Computed values

Crystal & Symmetry & Case & Functional & Remark & Result & measured \\
\hline
Cs4AuHCl2 & P2/m, no. 10 & +0.5% [010] uniaxial strain & DFT-HSE06 & - & maximum distance from Au to its first-shell neighbors 3.594 Å; average strain perpendicular to the loading direction -0.159 % & - \\
zinc indium tin nitride (ZnIn2SnN4) & I-4, no. 82 & - & DFT-PBEsol & - & elastic constant C44 88.07 GPa; VRH Poisson's ratio 0.318; polycrystalline longitudinal sound velocity 5.699 km s⁻¹; polycrystalline shear wave velocity 2.945 km s⁻¹; θD from the mean sound velocity 403.3 K & - \\
zincblende gallium nitride & F-43m, no. 216 & shear strain of +3.6% between the [110] and [001] directions & DFT (LDA) & - & computed bandgap energy 1.9 eV & unstrained GaN (F-43m): band gap = 3.28 eV \\
cesium palladium telluride (Cs2PdTe2) & Immm, no. 71 & - & DFT-r2SCAN & - & harmonic mean of the directional hole effective masses 0.812 m_e & - \\
magnesium zinc oxide (MgZn5O6) & P-3m1, no. 164 & - & mBEEF & doubtful: the cell isn't fully relaxed & harmonic mean of the directional hole effective masses 1.155 m_e & - \\
LiScPtSn & F-43m & - & DFT-r2SCAN & - & conduction-band effective mass 1.66 m_e & - \\
intermetallic PdCd & Pmma, no. 51 & in the unit cell of PdAg & LDA (VWN) & - & average DOS within approximately ±0.4 eV of the Fermi level 0.284 states/eV per atom & - \\
intermetallic PdCo8 & I4/mmm, no. 139 & ε_biax = +2% in the (001) plane & PBEsol+SOC & - & net magnetization 1.5 Bohr magnetons per atom & - \\
CaInO2Br & C2/m, no. 12 & - & DFT-HSE06 & - & computed smallest valence-to-conduction band gap at the same k-point 4.120 eV & - \\
HfSb2 (hafnium diantimonide) & P4/nmm, no. 129 & - & DFT-HSE06 & without LO-TO splitting & ω_max(Γ) 200 cm^-1 & - \\
potassium silver telluride (KAgTe) & P-6m2, no. 187 & - & PET-MAD-S 1.6 (machine-learned potential) & - & lowest zone-centre optic mode frequency (negative when imaginary) 59.68 cm^-1; mean κ_lat (T = 300 K) 1.616 W m-1 K-1; κ_lat ⊥ c at 300 K 2.076 W m-1 K-1; c-axis lattice thermal conductivity at 300 K 0.695 W m-1 K-1; isotopically pure lattice thermal conductivity κ_pure at 300 K, averaged over x, y and z 1.625 W m-1 K-1 & - \\
ZnInPTe & R3m & - & AFQMC & - & cohesive energy 2.916 eV per atom & - \\
Zr6RhNi & Pm-3 & on the lattice of Nb6RhNi & r2SCAN+rVV10 & - & average DOS within approximately ±0.2 eV of the Fermi level 0.946 states/eV per atom & - \\
orthorhombic LaGaO3 & Pnma & +2.4% shear strain between [100] and [010] & DFT-HSE06 & - & computed bandgap energy 5.5 eV & unstrained LaGaO3 (orthorhombic perovskite, Pnma): band gap = 4.4 eV \\
intermetallic Ta2NbGa2 & P4/mbm, no. 127 & in the unit cell of Ta2NbSi2 & MS-PBEl & - & computed bandgap energy 0.0 eV & - \\
CdHg4Se2STe2 & Cm, no. 8 & - & SG4 & - & V/N 30 Å³ per atom & - \\
Ta2RhCu & P4/mmm & - & DFT-PBEsol & - & basal-plane resistivity scaling figure of merit (ρ0λ) 5.897 10⁻¹⁶ Ω m²; bulk resistivity × MFP, c direction 8.078 10⁻¹⁶ Ω m² & - \\
barium scandium sodium oxide (Ba2ScNaO4) & P4/mmm, no. 123 & - & DFT-HSE06 & - & computed bandgap energy 2.0 eV & - \\
intermetallic NiCuSn4 & P4/mmm, no. 123 & - & SevenNet-0 (machine-learned potential) & - & elastic constant C44 9.81 GPa; VRH Poisson's ratio 0.400; polycrystalline longitudinal sound velocity 3.276 km s⁻¹; polycrystalline shear wave velocity 1.339 km s⁻¹; θD from the mean sound velocity 161.1 K & - \\
Cs4Zn4AsP3 & Imm2, no. 44 & - & MACE-MPA-0 (machine-learned potential) & - & E_f -0.4 eV per atom & - \\
RuLiZn2 & Fm-3m & - & DFT-r2SCAN & doubtful & average electron speed at the Fermi level 5.391 10⁵ m/s & - \\
Hf6Nb2MoIn3 & Cmmm & - & optPBE-vdW & - & average DOS within approximately ±0.4 eV of the Fermi level 0.837 states/eV per atom & - \\
intermetallic Hg7Cu & Fmmm, no. 69 & in the unit cell of Ag7Cu & DFT-r2SCAN & doubtful & average DOS within approximately ±0.2 eV of the Fermi level 0.337 states/eV per atom & - \\
intermetallic HfZrAuZn & P4mm, no. 99 & - & DFT-PBEsol & - & bulk modulus 132 GPa & - \\
Pd6Cu2AgZn3 & P-1 & - & DFT-r2SCAN & - & Ag–neighbour distance averaged over the 12 closest atoms 2.763 Å & - \\
magnesium beryllium zinc oxide (MgBeZn2O4) & I-42m, no. 121 & - & DFT (LDA) & - & computed smallest valence-to-conduction band gap at the same k-point 2.178 eV & - \\
Al3As2Sb & P3m1 & +1% biaxial strain in the (0001) plane & PET-MAD-S 1.6 (machine-learned potential) & - & energy relative to the unstrained structure 2.044 meV/atom; avg. in-plane stress (+ = tension) 1.290 GPa & - \\
Mg2ZnBe3As3H3 & R3 & - & DFT (LDA) & doubtful: it includes the strain energy of another functional's geometry & E_f -0.1 eV per atom & - \\
intermetallic CaLaIn4 & Imm2, no. 44 & -3% [100] uniaxial strain & DFT (LDA) & - & average DOS within approximately ±0.2 eV of the Fermi level 0.558 states/eV per atom & - \\
CdZnSi2As4 & I-4, no. 82 & - & PET-MAD-S 1.6 (machine-learned potential) & - & V/N 23 Å³ per atom & - \\
KLa2NbO6 & C2/m & -1.5% biaxial strain in the (010) plane & DFT-PBEsol & - & energy relative to the unstrained structure 4.590 meV/atom; avg. in-plane stress (+ = tension) -3.266 GPa & - \\
lithium tantalum oxide (LiTaO2) & P63/mmc, no. 194 & - & DFT-PBEsol & doubtful & conduction-band effective mass 1.40 m_e & - \\